Simulation summary

Calculations on hafnium monocarbide [No. 194] with PBE yield a volume per atom of 15.0 Å^3/atom.
Calculations on SnSi₁₁ [No. 21] (at 12 GPa) with PET-OMat-S (machine-learned potential) yield a volume per atom of 14.8 Å^3/atom.
Calculations on Ga2AlN3 [P3m1] (-1.6% biaxial strain in the (10-10) plane) with PBEsol yield a volume per atom of 10.8 Å^3/atom.
With PBE, we obtain for LuGaO₃ [No. 194] a volume per atom of 12.1 Å^3/atom.
Calculations on HfZrSe4 [P-4m2] with PET-OMAD-S (machine-learned potential) yield a volume per atom of 23.2 Å^3/atom.
With LDA, we obtain for ordered Al₀.₅In₀.₅P₀.₅As₀.₅ [No. 160] a volume per atom of 23.6 Å^3/atom.
With PBE, we obtain for cobalt(II) sulfate [No. 63] a volume per atom of 11.6 Å^3/atom. In experiments on CoSO4 (Pnma), the volume is 11.45 Å³/atom (diffraction).
With PBEsol, we obtain for 4H-elemental silver a volume per atom of 16.7 Å^3/atom. As measured, it has a volume of 18.04 Å³/atom (diffraction).
With PBEsol, we obtain for boron nitride [No. 216] a volume per atom of 5.9 Å^3/atom. In experiments on BN (F-43m), the volume is 5.91 Å³/atom (diffraction).
With PET-OMat-S (machine-learned potential), we obtain for MnNbP2 [P-3m1] a volume per atom of 14.7 Å^3/atom.
Calculations on CdMg₂SeTe₂ [No. 156] with r2SCAN yield a volume per atom of 31.6 Å^3/atom.
With PET-OMat-S (machine-learned potential), we obtain for cadmium thiogallate [No. 227] a volume per atom of 20.8 Å^3/atom. As measured, CdGa2S4 (I-4) has a volume of 22.37 Å³/atom (diffraction).